beta1-Cu3Al in Fm-3m, +1% uniaxial strain along [111] by DFT-PBEsol → atomic volume 12.2 A^3/atom
BaSrSnS4 in I4mm by DFT-r2SCAN → atomic volume 27.1 A^3/atom
C₅H₁₀N₂O₆ in No. 4, P = 4 GPa by rVV10 → atomic volume 7.6 A^3/atom [measured: C5H10N2O6 (P21) at ambient pressure: volume 9.01 Å³/atom (80 K, diffraction)]
MgPbP₂ in No. 122, uniaxial [001] strain of +0.8% by DFT-HSE06 → atomic volume 26.3 A^3/atom
rhombohedral DyOF by DFT-HSE06 → atomic volume 13.3 A^3/atom
YPt₂Ge₂ in No. 139 by DFT-r2SCAN → atomic volume 18.5 A^3/atom
Nb₆Co₇ μ phase by DFT-r2SCAN → atomic volume 13.9 A^3/atom
C₅H₄N₂O₃Se₂ in No. 2, P = 2 GPa by rVV10 → atomic volume 10.8 A^3/atom
BaPrAlO4 in Fmm2 by DFT-r2SCAN (remark: doubtful: the cell isn't fully relaxed) → atomic volume 13.3 A^3/atom
VCrPt₆ in No. 123 by DFT-r2SCAN → atomic volume 14.8 A^3/atom
Hf₅Ga₃ in No. 193, (0001) biaxial strain, ε = -0.8% by DFT-r2SCAN → atomic volume 19.2 A^3/atom [measured: unstrained Hf5Ga3 (P63/mcm): volume 19.48 Å³/atom (diffraction)]
SbNS2Cl6 in Immm, at 8 GPa by rev-vdW-DF2 → atomic volume 20.0 A^3/atom [measured: SbNS2Cl6 (Immm) at ambient pressure: volume 26.22 Å³/atom (diffraction)]